Computed values

Crystal; Space group; System; expt.; Method; Remark; Result
Sc₄BiSb₂; I-42d; Ge incorporated on the Sb sublattice, site fraction 1/8; -; HSE06 hybrid DFT; doubtful: it includes the strain energy of another functional's geometry; substitution energy 0.3 eV
Sr₂RuGa₃; P6₃/mmc; (10-10) face, d_slab = 9.9 Å; -; HSE06 hybrid DFT; doubtful: it includes the strain energy of another functional's geometry; surface energy 0.7 J/m²
strontium nickelate (SrNiO₃); P6₃mc; -; -; GGA-PBEsol; -; "elastic constant C13 25.55 GPa; elastic constant C33 214.4 GPa; elastic constant C44 3.71 GPa; Poisson's ratio (Hill average) 0.361"
ScPtNiSn; F-43m; (110) face, d_slab = 4.5 Å; -; HSE06 hybrid DFT; -; calculated band gap 0.0 eV
ordered Ba₀.₅Ca₀.₅PtGa; P-3m1; (11-20) face, d_slab = 4.4 Å; -; r²SCAN+D3(BJ); -; calculated band gap 0.0 eV
Zn₂CdHg₄STe₆; Cm; -; -; optPBE-vdW; doubtful: it includes the strain energy of another functional's geometry; energy of mixing from Cd3Hg4STe6 and Zn3Hg4STe6 in the Cm structure 4.905 meV/atom
PdPtGe; P4/nmm; (100) face, d_slab = 7.7 Å; -; r2SCAN meta-GGA; -; "mean distance to the nearest neighbour 2.451 Å; distance between the film's outermost nuclei 5.984 Å; shortest distance between two atoms 2.436 Å"
Tb₂B₂C₃; Cmmm; -; a = 3.412, b = 13.699, c = 3.669 Å (single crystal, single-crystal X-ray diffraction, on the paper's own axes); GGA-PBEsol; -; "lattice constant a 3.325 Å; lattice constant b 13.18 Å; lattice constant c 3.621 Å; density 7.861 g/cm³; mean distance to the nearest neighbour 1.725 Å; shortest distance between two atoms 1.335 Å"
Rb₂NaAlH₆; Fm-3m; neutral Na monovacancy, 40-atom supercell, referenced to the pure elements; -; HSE06 hybrid DFT; doubtful: it includes the strain energy of another functional's geometry; formation energy 3.0 eV
Y₃Cu₃Al₂In; Amm2; -; -; PET-OMat-S (machine-learned potential); -; "shear modulus (Hill average) 43.29 GPa; Young's modulus (Hill average) 109.6 GPa; highest zone-centre vibration of the computed cell 253.6 cm⁻¹; energy of mixing from YCuIn and YCuAl in the P-62m structure 3.551 meV/atom; Poisson's ratio (Hill average) 0.265; longitudinal speed of sound in a polycrystal 4.822 km/s"
TiGa2; -; (001) film, about 12 Å thick, with In for the outermost Ga; -; HSE06 hybrid DFT; -; work function 3.9 eV
Sc₈AgGa₂; C2/m; -; -; PET-OMAD-S (machine-learned potential); without LO-TO splitting; highest zone-center phonon 244 cm⁻¹
Ga₆NP₃As₂; Pm; -; -; MN12-SX; -; calculated band gap 0.2 eV
Mg2Pb3S3Se2; R-3m; (11-20) surface, 8.0 Å film; -; GGA-PBEsol; -; surface energy 0.4 J/m²
Pd₃Pt₉Al₄; Amm2; -; -; r2SCAN meta-GGA; doubtful: it includes the strain energy of another functional's geometry; formation energy -0.7 eV per atom
La438 (La₄Ni₃O₈); I4/mmm; Zn incorporated on the Ni sublattice (site 1 of 2), site fraction 1/6; -; r²SCAN+rVV10; -; "density of states within about 0.4 eV of the Fermi level 0.099 states/eV per atom; spin polarisation near the Fermi level 30.42 %; net spin moment of the cell 3.975 μB; largest spin moment on one atom 0.884 μB"
ordered Ba₀.₈Ca₀.₂F₂; I4/m; -; -; r2SCAN meta-GGA; -; volume 18 Å³ per atom
Hf₂CoGe₂; Cmmm; -; -; r2SCAN meta-GGA; -; density of states within about 0.4 eV of the Fermi level 0.433 states/eV per atom
PbO2; Pnma; Au substituting for Pb, 1 in 8; -; r2SCAN meta-GGA; -; "lattice constant a 8.219 Å; lattice constant b 3.482 Å; lattice constant c 5.617 Å; mean distance from the doped site to its 7 nearest neighbours 2.193 Å; change in volume per atom -0.097 %"
Mg₃Cd₂BeS₃Te₃; Cm; -; -; r²SCAN50; -; "onset of strong absorption (10 per μm) 5.897 eV; reflectance at 589 nm 12.20 %; refractive index at 589 nm 2.074; extinction coefficient at 589 nm 0.000; refractive index at 193 nm 2.938; extinction coefficient at 193 nm 0.310"
Y₃PtAuAgIn₃; P3; neutral interstitial Pt, 27-atom simulation cell; -; HSE06 hybrid DFT; -; density of states within about 0.4 eV of the Fermi level 0.335 states/eV per atom
La₂RhAs₂; P6₃/mmc; Co incorporated on the Rh sublattice, site fraction 1/6; -; HSE06 hybrid DFT; -; "density of states within about 0.4 eV of the Fermi level 0.289 states/eV per atom; spin polarisation near the Fermi level -0.80 %; net spin moment of the cell 2.309 μB; largest spin moment on one atom 2.024 μB"
MoCo₃Ni₄; I4/mmm; (100) face, d_slab = 3.5 Å; -; r2SCAN meta-GGA; -; magnetic moment 0.9 μB per atom
Pt4Cu3Sn; I4/mmm; (100) surface, 6.0 Å film; -; HSE06 hybrid DFT; doubtful: it includes the strain energy of another functional's geometry; surface energy 1.7 J/m²
nickel bismuthide (NiBi); Cmcm; (100) face, d_slab = 5.5 Å; -; r2SCAN meta-GGA; -; "mean distance to the nearest neighbour 2.610 Å; distance between the film's outermost nuclei 3.588 Å; shortest distance between two atoms 2.506 Å"
tetragonal SrTiO3; I4/mcm; Pt substituting for Ti, 1 in 8; -; r2SCAN meta-GGA; -; substitution energy 8.5 eV
IrRhCo2; I-4m2; (100) surface, 3.6 Å film; -; HSE06 hybrid DFT; -; magnetic moment 1.6 μB per atom
Sc₅RhGa₄; P4/mmm; -; -; PBEsol+DMFT; -; "largest lasting moment of a d shell in the paramagnet 0.065 μB; largest instantaneous moment of a d shell 1.212 μB; mass enhancement of the quasiparticles 1.019"
In2SeS; P63mc; -; -; PET-OMat-S+D3(BJ) (machine-learned potential); -; "elastic constant C44 10.92 GPa; Poisson's ratio (Hill average) 0.281"
Ag₅Cu; Amm2; -; -; AM05; doubtful: it includes the strain energy of another functional's geometry; formation energy 0.1 eV per atom
SrNi₂Ge₂; I4/mmm; (101) face, d_slab = 3.8 Å; -; GGA-PBEsol; -; surface energy 1.1 J/m²
cesium hexachlororuthenate (Cs₂RuCl₆); Fm-3m; (110) face, d_slab = 3.6 Å; -; GGA-PBEsol; -; surface energy 0.1 J/m²